Calculations on Nb₂W₃(010) in Fmmm, no. 69 (6.8 Å film) with r²SCAN yield a work function of 4.79 eV. With AM05, we obtain for ordered CdS₀.₈Se₀.₂(11-20) in R3m, no. 160 (4.2 Å film) an electron affinity of 3.43 eV. With PBEsol, we obtain for BiSbTe in P3m1, no. 156 (remark: doubtful) an elastic constant C44 of 35.37 GPa, a Poisson's ratio (Hill average) of 0.254, a longitudinal speed of sound in a polycrystal of 3.097 km/s, a transverse speed of sound in a polycrystal of 1.778 km/s and an elastic Debye temperature of 184.4 K. With LAK, we obtain for C₂SiTi(11-20) in R3m, no. 160 (9.6 Å film) an electron affinity of 3.38 eV. When Bi (R-3m) is measured, the volume is 35.38 Å³/atom (diffraction). With PET-OMat-S (machine-learned potential), we obtain for rhombohedral Bi a volume of 36.7 Å³ per atom. Calculations on a neutral Te vacancy in Cd2SeTe in R3m (under -1.2% of biaxial strain in the (0001) plane ({111} on the underlying cubic axes), 28-atom cell, from the pure elements) with PBE yield a formation energy of 1.78 eV. Calculations on the neutral V_Si defect (4-fold site) in spinel N₄Si₃ (28-atom cell) with PBE (remark: doubtful: the cell, or its vacuum, may be too small for this result) yield a mean outward shift of the defect site's first shell of neighbours of 0.314 Å and a largest shift of a host atom of 0.325 Å. Calculations on HfO₉SnSr₃Ti in Amm2, no. 38 with PBE (remark: doubtful: it includes the strain energy of another functional's geometry) yield a formation energy of -2.87 eV per atom. Calculations on AlAsInP(11-20) in R3m, no. 160 (6.2 Å film) with PET-MAD-S 1.6 (machine-learned potential) yield a surface energy of 0.74 J/m². With vdW-DF-C09, we obtain for the Sb_Zr defect in Cl₄N₄SnTiZr₂ in Fmm2, no. 42 (1 in 6) (remark: doubtful: it includes the strain energy of another functional's geometry) a substitution energy of 6.26 eV. Calculations on an atomically thin sheet of PtS₂Se₂Sn in Pm, no. 6 (2 layers) with PBE+D3(BJ) (remark: doubtful) yield an electron affinity of 5.11 eV. Calculations on N substituting for C in Si3C in P3m1 (1 in 9) with PBEsol yield a substitution energy of -0.30 eV.